First-principles data

SnSc₂Se₄ (No. 119) | PET-MAD-S 1.6 (machine-learned potential) (remark: without LO-TO splitting) | maximum zone-center phonon frequency (no LO-TO splitting) 258 cm-1
theta-tantalum mononitride (No. 187), +1.6% [11̄00] uniaxial strain | DFT (PBEsol) (remark: without LO-TO splitting) | maximum zone-center phonon frequency (no LO-TO splitting) 547 cm-1
iridium diselenide (IrSe₂) (No. 164), biaxially strained by -1.2% in the (0001) plane | PBE+D3(BJ) (remark: without LO-TO splitting) | maximum zone-center phonon frequency (no LO-TO splitting) 223 cm-1
CsCl-type cesium bromide, +2.4% biaxial strain parallel to (110), zero out-of-plane strain | DFT-LDA (remark: without LO-TO splitting) | maximum zone-center phonon frequency (no LO-TO splitting) 79 cm-1; vs experimental value: unstrained CsBr (Pm-3m): highest zone-centre phonon 76.39 cm⁻¹ (measured phonon dispersion)
CdZnS2 (P3m1), +2% biaxial strain in the (0001) plane, other dimensions held | DFT (PBEsol) (remark: without LO-TO splitting) | maximum zone-center phonon frequency (no LO-TO splitting) 310 cm-1
HgZn3S4 (Pm), at 3 GPa | DFT (PBEsol) (remark: without LO-TO splitting) | maximum zone-center phonon frequency (no LO-TO splitting) 359 cm-1
ZrSiC₂ (No. 156), +1.6% biaxial strain parallel to (0001), zero out-of-plane strain | DFT (PBEsol) (remark: without LO-TO splitting) | maximum zone-center phonon frequency (no LO-TO splitting) 800 cm-1
InC (No. 194) | MACE-MPA-0 (machine-learned potential) (remark: without LO-TO splitting) | maximum zone-center phonon frequency (no LO-TO splitting) 300 cm-1